Simulation summary

r²SCAN+rVV10 run on intermetallic Gd4Bi3 (I-43d) finished: maximum local magnetic moment = 7.41 μ_B, magnetic polarization J = 1.72 T, abs(P(E_F)) = 100 %, ferromagnetic stabilization energy relative to the lowest competing magnetic order = 97 meV per magnetic atom
hybrid DFT (HSE06) run on Ni2Mo3O8 (nickel molybdenum oxide) (P6_3mc) finished: maximum local magnetic moment = 1.71 μ_B, magnetic polarization J = 0.00 T, ferromagnetic stabilization energy relative to the lowest competing magnetic order = -266 meV per magnetic atom; vs lab value: ordered moment 1.1 μB (hexagonal, polar honeycomb M2Mo3O8 type, single crystal, for Ni, 2 K, single-crystal neutron diffraction)
DFT (r2SCAN) run on Co (Fm-3m) finished: maximum local magnetic moment = 1.95 μ_B, magnetic polarization J = 1.98 T, abs(P(E_F)) = 59 %, ferromagnetic stabilization energy relative to the lowest competing magnetic order = 266.9 meV per magnetic atom; vs lab value: saturation magnetisation 1.759 T (γ); Co (cubic close-packed (fcc), nanocrystalline, Fm-3m): ordered moment 1.8 μB (film, 21.6 nm, for Co, 300 K, SQUID magnetometry)
DFT (r2SCAN) run on hcp Fe (P63/mmc) finished: maximum local magnetic moment = 2.87 μ_B, magnetic polarization J = 2.65 T, abs(P(E_F)) = 74 %, ferromagnetic stabilization energy relative to the lowest competing magnetic order = 110 meV per magnetic atom; vs lab value: Fe (α, Im-3m): saturation magnetisation 2.145 T (293 K); Fe (γ (fcc), Fm-3m): ordered moment 0.7 μB (for Fe, approximate, metastable γ-Fe at low temperature)
DFT (r2SCAN) run on intermetallic MnCoGa (P4/nmm) (remark: the magnetic order is undecided) finished: maximum local magnetic moment = 3.51 μ_B, magnetic polarization J = 0.29 T, abs(P(E_F)) = 12 %, ferromagnetic stabilization energy relative to the lowest competing magnetic order = -136 meV per magnetic atom
r²SCAN+rVV10 run on intermetallic LaEuMg4 (F-43m) finished: maximum local magnetic moment = 6.98 μ_B, magnetic polarization J = 0.00 T, abs(P(E_F)) = 0.00 %, ferromagnetic stabilization energy relative to the lowest competing magnetic order = -15 meV per magnetic atom
DFT (r2SCAN) run on Ba8Nb7ReO28 (barium niobium rhenium oxide) (Cm) (remark: the magnetic order is undecided) finished: maximum local magnetic moment = 0.74 μ_B, magnetic polarization J = 0.03 T, ferromagnetic stabilization energy relative to the lowest competing magnetic order = 0.0 meV per magnetic atom
r²SCAN+U run on CrTi2O6 (chromium titanium oxide) (C2/m) (remark: the magnetic order is undecided) finished: maximum local magnetic moment = 1.74 μ_B, magnetic polarization J = 0.24 T, ferromagnetic stabilization energy relative to the lowest competing magnetic order = 0.0 meV per magnetic atom
DFT (r2SCAN) run on Nb2FeB2 (niobium iron boride) (P4/mbm) finished: maximum local magnetic moment = 2.34 μ_B, magnetic polarization J = 0.00 T, abs(P(E_F)) = 0.00 %, ferromagnetic stabilization energy relative to the lowest competing magnetic order = -50 meV per magnetic atom
r²SCAN+rVV10 run on alpha-CoV2O6 (C2/m) finished: maximum local magnetic moment = 2.48 μ_B, magnetic polarization J = 0.00 T, ferromagnetic stabilization energy relative to the lowest competing magnetic order = -2 meV per magnetic atom; vs lab value: ordered moment 4.77 μB (for Co, including a large orbital part, at 4 K, by neutron diffraction, on a powder), saturation moment per atom 0.5 μB (powder, in a saturating field, 2 K, SQUID-VSM)
DFT (r2SCAN) run on NiAs-type nickel monotelluride (remark: the magnetic order is undecided) finished: maximum local magnetic moment = 0.46 μ_B, magnetic polarization J = 0.00 T, abs(P(E_F)) = 0.00 %, ferromagnetic stabilization energy relative to the lowest competing magnetic order = -2 meV per magnetic atom
DFT (r2SCAN) run on intermetallic Ti2Al (I4/mcm) finished: maximum local magnetic moment = 0.69 μ_B, magnetic polarization J = 0.00 T, abs(P(E_F)) = 0.00 %, ferromagnetic stabilization energy relative to the lowest competing magnetic order = -18 meV per magnetic atom
DFT (r2SCAN) run on intermetallic Ti5Sn2 (C2/m) finished: maximum local magnetic moment = 0.88 μ_B, magnetic polarization J = 0.00 T, abs(P(E_F)) = 0.00 %, ferromagnetic stabilization energy relative to the lowest competing magnetic order = -7 meV per magnetic atom
DFT (r2SCAN) run on intermetallic MnFe4Ga (P3m1) finished: maximum local magnetic moment = 3.10 μ_B, magnetic polarization J = 2.05 T, abs(P(E_F)) = 34 %, ferromagnetic stabilization energy relative to the lowest competing magnetic order = 30.7 meV per magnetic atom
DFT (r2SCAN) run on Sc5Ga2Sb (I4/mcm) finished: maximum local magnetic moment = 0.31 μ_B, magnetic polarization J = 0.14 T, abs(P(E_F)) = 70 %, ferromagnetic stabilization energy relative to the lowest competing magnetic order = 9 meV per magnetic atom
r²SCAN+rVV10 run on U(C2O4)2·2H2O (C2/c) (remark: the magnetic order is undecided) finished: maximum local magnetic moment = 1.75 μ_B, magnetic polarization J = 0.12 T, ferromagnetic stabilization energy relative to the lowest competing magnetic order = 0.0 meV per magnetic atom
r²SCAN+rVV10 run on Cs4TlBr6 (P4/mnc) (remark: the magnetic order is undecided) finished: maximum local magnetic moment = 0.15 μ_B, magnetic polarization J = 0.00 T, ferromagnetic stabilization energy relative to the lowest competing magnetic order = -2 meV per magnetic atom
r²SCAN+U+rVV10 run on TbFeO3 (Pnma) (remark: 4f moments left out) finished: maximum local magnetic moment = 3.93 μ_B, magnetic polarization J = 0.00 T, ferromagnetic stabilization energy relative to the lowest competing magnetic order = -214 meV per magnetic atom; vs lab value: ordered moment 8.6 μB (for Tb, 1.5 K, total of two non-collinear modes, neutron diffraction), saturation magnetisation 0.0137 T (orthorhombically distorted perovskite)
r²SCAN+rVV10 run on CrP2Se6 (R3) finished: maximum local magnetic moment = 2.73 μ_B, magnetic polarization J = 0.11 T, abs(P(E_F)) = 100 %, ferromagnetic stabilization energy relative to the lowest competing magnetic order = 16 meV per magnetic atom
DFT (r2SCAN) run on Co6Sn2B (cobalt tin boride) (Fm-3m) finished: maximum local magnetic moment = 1.03 μ_B, magnetic polarization J = 0.00 T, abs(P(E_F)) = 0.00 %, ferromagnetic stabilization energy relative to the lowest competing magnetic order = -12 meV per magnetic atom
DFT (r2SCAN) run on intermetallic Fe5Co4 (I4/mmm) finished: maximum local magnetic moment = 3.09 μ_B, magnetic polarization J = 2.48 T, abs(P(E_F)) = 20 %, ferromagnetic stabilization energy relative to the lowest competing magnetic order = 101 meV per magnetic atom
DFT (r2SCAN) run on GdCoSi (gadolinium cobalt silicide) (P4/nmm) finished: maximum local magnetic moment = 7.21 μ_B, magnetic polarization J = 0.00 T, abs(P(E_F)) = 0.00 %, ferromagnetic stabilization energy relative to the lowest competing magnetic order = -14 meV per magnetic atom
DFT (r2SCAN) run on intermetallic Zr6PdZn (Pm-3) (remark: the magnetic order is undecided) finished: maximum local magnetic moment = 0.06 μ_B, magnetic polarization J = 0.05 T, abs(P(E_F)) = 2 %, ferromagnetic stabilization energy relative to the lowest competing magnetic order = 0.0 meV per magnetic atom
r²SCAN+U run on Y16Mo15O48As (P-1) finished: maximum local magnetic moment = 1.68 μ_B, magnetic polarization J = 0.04 T, ferromagnetic stabilization energy relative to the lowest competing magnetic order = -55 meV per magnetic atom
DFT (r2SCAN) run on intermetallic Zr35Ti36RhAl36 (R-3m) (remark: the magnetic order is undecided) finished: maximum local magnetic moment = 0.14 μ_B, magnetic polarization J = 0.00 T, abs(P(E_F)) = 0.00 %
r²SCAN+rVV10 run on Ti3Se3S (Cm) finished: maximum local magnetic moment = 0.82 μ_B, magnetic polarization J = 0.00 T, abs(P(E_F)) = 0.00 %, ferromagnetic stabilization energy relative to the lowest competing magnetic order = -5 meV per magnetic atom
DFT (r2SCAN) run on Sc3NbO (scandium niobium oxide) (Pm-3m) finished: maximum local magnetic moment = 0.60 μ_B, magnetic polarization J = 0.14 T, abs(P(E_F)) = 45 %, ferromagnetic stabilization energy relative to the lowest competing magnetic order = 25 meV per magnetic atom
r²SCAN+rVV10 run on La10Pb3Sb3 (P-62m) finished: maximum local magnetic moment = 0.42 μ_B, magnetic polarization J = 0.13 T, abs(P(E_F)) = 11 %, ferromagnetic stabilization energy relative to the lowest competing magnetic order = 16 meV per magnetic atom
r²SCANh run on Sr16PbY7Bi8O48 (P-1) (remark: the magnetic order is undecided) finished: maximum local magnetic moment = 0.12 μ_B, magnetic polarization J = 0.01 T
r²SCAN+rVV10 run on Hg7Cd8PtTe8S8 (P1) finished: maximum local magnetic moment = 0.50 μ_B, magnetic polarization J = 0.00 T, ferromagnetic stabilization energy relative to the lowest competing magnetic order = -35 meV per magnetic atom
DFT (r2SCAN) run on MgRhO3 (magnesium rhodium oxide) (P2_1/m) (remark: the magnetic order is undecided) finished: maximum local magnetic moment = 0.47 μ_B, magnetic polarization J = 0.22 T, abs(P(E_F)) = 95 %
DFT (r2SCAN) run on LaMgSb2 (lanthanum magnesium antimonide) (P4/nmm) finished: maximum local magnetic moment = 0.10 μ_B, magnetic polarization J = 0.04 T, abs(P(E_F)) = 38 %